Computed values

compound & system & functional & V/N [Å³/atom] & lab value \\
\hline
epsilon-Au$_{3}$In & +2.25% biaxial strain in the (001) plane & DFT-PBEsol & 18.1 & unstrained Au3In (Pmmn): volume 17.98 Å³/atom (diffraction) \\